Band gap: calculated and measured

### face-centered cubic Pb
| source | value | notes |
|---|---|---|
| MS2 | 0.00 eV | calculated |
| PW91 | 0.00 eV | calculated |
| TPSS | 0.00 eV | calculated |
| DFT (LDA) | 0.00 eV | calculated |
| DFT-r2SCAN | 0.00 eV | calculated |
| DFT-PBE | 0.00 eV | calculated |
| DFT-HSE06 | 0.00 eV | calculated |
| DFT-PBEsol | 0.00 eV | calculated |
| expt. | 0 eV | a metal, no gap |

### CePt3Si (P4mm)
| source | value | notes |
|---|---|---|
| DFT-r2SCAN | 0.00 eV | calculated |
| DFT-HSE06 | 0.00 eV | calculated |
| expt. | 0 eV | tetragonal P4mm, a metal, no gap |

### Y2BiO2 (I4/mmm)
| source | value | notes |
|---|---|---|
| r²SCAN-L | 0.00 eV | calculated |
| PBEsol+SOC | 0.00 eV | calculated |
| DFT (LDA) | 0.00 eV | calculated |
| DFT-PBE | 0.00 eV | calculated |
| r²SCAN+rVV10 | 0.00 eV | calculated |
| DFT-r2SCAN | 0.00 eV | calculated |
| DFT-PBEsol | 0.00 eV | calculated |
| DFT-HSE06 | 0.00 eV | calculated |
| expt. | 0 eV | a metal, no gap |

### CeAgSb2 (P4/nmm)
| source | value | notes |
|---|---|---|
| r²SCAN+rVV10 | 0.00 eV | calculated |
| DFT-PBEsol | 0.00 eV | calculated |
| DFT-PBE | 0.00 eV | calculated |
| DFT-r2SCAN | 0.00 eV | calculated |
| DFT (LDA) | 0.00 eV | calculated |
| expt. | 0 eV | a metal, no gap |

### Ruddlesden-Popper Ba3Zr2S7 (P42/mnm)
| source | value | notes |
|---|---|---|
| DFT-r2SCAN | 1.12 eV | calculated |
| DFT (LDA) | 0.64 eV | calculated |
| mBJ, on the r²SCAN+rVV10 structure | 1.23 eV | calculated |
| PBE0 | 2.28 eV | calculated |
| DFT-PBEsol | 0.71 eV | calculated |
| r²SCANh, on the r²SCAN+rVV10 structure | 1.64 eV | calculated |
| LAK | 1.36 eV | calculated |
| DFT-PBE | 0.84 eV | calculated |
| expt. | 1.28 eV | single crystal, 295 K, photoluminescence peak |

### CePt4In (F-43m)
| source | value | notes |
|---|---|---|
| rev-vdW-DF2 | 0.00 eV | calculated |
| DFT-HSE06 | 0.00 eV | calculated |
| r²SCAN+SOC | 0.00 eV | calculated |
| LDA (VWN) | 0.00 eV | calculated |
| OFR2 | 0.00 eV | calculated |
| DFT-PBEsol | 0.00 eV | calculated |
| BEEF-vdW | 0.00 eV | calculated |
| DFT-r2SCAN | 0.00 eV | calculated |
| expt. | 0 eV | cubic, a metal, no gap |

### LaNi3Cu2 (P6/mmm)
| source | value | notes |
|---|---|---|
| DFT-PBE | 0.00 eV | calculated |
| HSEsol | 0.00 eV | calculated |
| SCAN | 0.00 eV | calculated |
| DFT (LDA) | 0.00 eV | calculated |
| optB86b-vdW | 0.00 eV | calculated |
| DFT-r2SCAN | 0.00 eV | calculated |
| DFT-PBEsol | 0.00 eV | calculated |
| DFT-HSE06 | 0.00 eV | calculated |
| expt. | 0 eV | Haucke compound, a metal, no gap |

### CuNi(CN)4 (Cmcm)
| source | value | notes |
|---|---|---|
| HSE06+D3(BJ) | 3.70 eV | calculated |
| rVV10 | 0.41 eV | calculated |
| DFT-HSE06 | 3.83 eV | calculated |
| PBEsol+SOC | 0.40 eV | calculated |
| CAM-B3LYP | 7.07 eV | calculated |
| r²SCAN+rVV10 | 1.20 eV | calculated |
| rev-vdW-DF2+U | 1.87 eV | calculated |
| r²SCAN+D3(BJ) | 1.05 eV | calculated |
| expt. | 2.7 eV | powder, diffuse reflectance edge |

### orthorhombic Cu2GeSe3
| source | value | notes |
|---|---|---|
| r²SCAN-L | 0.00 eV | calculated |
| DFT (LDA) | 0.00 eV | calculated |
| DFT-PBE | 0.00 eV | calculated |
| vdW-DF2 | 0.00 eV | calculated |
| r²SCAN+rVV10 | 0.00 eV | calculated |
| PBE+D3 | 0.00 eV | calculated |
| vdW-DF | 0.00 eV | calculated |
| DFT-PBEsol | 0.00 eV | calculated |
| expt. | 0.78 eV | - |
| expt. | 0.8 eV | thermal gap |

### Ta2Se (P4/nmm)
| source | value | notes |
|---|---|---|
| DFT (LDA) | 0.00 eV | calculated |
| DFT-PBE | 0.00 eV | calculated |
| DFT-PBEsol | 0.00 eV | calculated |
| DFT-HSE06 | 0.00 eV | calculated |
| vdW-DF3-opt2 | 0.00 eV | calculated |
| r²SCAN-L | 0.00 eV | calculated |
| DFT-r2SCAN | 0.00 eV | calculated |
| mBEEF | 0.00 eV | calculated |
| expt. | 0 eV | a metal, no gap |

### CsBa2Nb3O10 (P4/mmm)
| source | value | notes |
|---|---|---|
| an optimally tuned hybrid with spin-orbit coupling | 3.22 eV | calculated |
| DD-r²SCANH with spin-orbit coupling | 3.60 eV | calculated |
| DFT-HSE06 | 2.77 eV | calculated |
| evGW0 | 3.31 eV | calculated |
| DFT-PBE | 1.56 eV | calculated |
| DFT-r2SCAN | 1.89 eV | calculated |
| expt. | 3.25 eV | powder, diffuse reflectance |

### AlB2-type YB2
| source | value | notes |
|---|---|---|
| SCAN | 0.00 eV | calculated |
| PBEsol+SOC | 0.00 eV | calculated |
| PBE+SOC | 0.00 eV | calculated |
| DFT-r2SCAN | 0.00 eV | calculated |
| DFT-HSE06 | 0.00 eV | calculated |
| WC | 0.00 eV | calculated |
| rMS-RPBEl | 0.00 eV | calculated |
| revPBE | 0.00 eV | calculated |
| expt. | 0 eV | metallic, no gap |